Simulation summary

rev-vdW-DF2 predicts that Bi2SeS2 (space group R-3m) has a calculated band gap of 0.6 eV.

HSE06 gives AgInMg₂Se₄ (space group Pmn2₁, no. 31) a calculated band gap of 2.2 eV.

HSE06 predicts that Nb₂O₁₁Sr₆ (space group P1, no. 1) has a calculated band gap of 5.0 eV.

r²SCAN predicts that lanthanum tungsten nitride (space group R3c, no. 161) has a calculated band gap of 1.4 eV. In experiments on LaWN3 (R3c), the band gap is 1.2 eV (powder).

HSE06 gives Cu2FeSnSe4 (space group I-42m) a calculated band gap of 1.0 eV. Experimentally, Cu2FeSnSe4 (stannite, I-42m) has an optical gap of 1.18 eV (approximate, film grown at 400 C, UV-visible spectrophotometry).

HSE06 predicts that AlCu₂GaS₄ (space group I4̄, no. 82) has a calculated band gap of 2.6 eV.

HSE06 gives Ag₂In₂S₅Zn (space group C222₁, no. 20) a calculated band gap of 1.7 eV.

DD-RSH-CAM gives cubic antiperovskite lithium oxide chloride a calculated band gap of 8.6 eV.

HSE06 gives Bi₂₄O₄₁Ta₂ (space group P222, no. 16) a calculated band gap of 2.7 eV.

r²SCANh gives BeHg₂Te₃ (space group Cc, no. 9) a calculated band gap of 1.2 eV.

G0W0 with spin-orbit coupling gives GeRbS₃Tl (space group C2/m, no. 12) a calculated band gap of 3.2 eV.

HSE06 with spin-orbit coupling gives lithium aluminum ditelluride (space group I4̄2d, no. 122) a calculated band gap of 2.9 eV.

DD-r²SCANH with spin-orbit coupling predicts that chalcopyrite copper gallium ditelluride has a calculated band gap of 1.0 eV. As measured, CuGaTe2 (I-42d) has a band gap of 1.24 eV (chalcopyrite, direct).

HSE06 gives La3YSc4O12 (space group Pm) a calculated band gap of 5.9 eV.

DD-RSH-CAM with spin-orbit coupling gives Al₂Ga₃O₁₄SnY₃ (space group P321, no. 150) a calculated band gap of 7.0 eV.

HSE06 gives AsGe₂Mg₂P₃ (space group C2, no. 5) a calculated band gap of 2.0 eV.

r²SCAN+rVV10 gives monoclinic zinc tungsten oxide a calculated band gap of 3.3 eV.

r²SCAN predicts that Hf₃N₄Sr (space group R3̄m, no. 166) has a calculated band gap of 0.0 eV.

G0W0 with spin-orbit coupling gives S₄SiSr₂ (space group P2₁/m, no. 11) a calculated band gap of 4.9 eV. Experiment gives S4SiSr2 (P21/m) a band gap of 4.35 eV (monoclinic P21/m, powder, diffuse reflectance).

HSE06 gives NdBiO2Cl2 (space group P4mm) (remark: 4f levels left out) a calculated band gap of 3.6 eV.

HSE06 gives Bi3AsTe6 (space group R3m) a calculated band gap of 0.7 eV.

an optimally tuned hybrid with spin-orbit coupling gives Cd2Si2As3P (space group C2) a calculated band gap of 1.7 eV.

HSE06 predicts that AlO₅SrTa (space group C2/c, no. 15) has a calculated band gap of 5.5 eV.

r²SCAN+rVV10 gives S₇Sc₅ (space group C2/m, no. 12) a calculated band gap of 0.0 eV.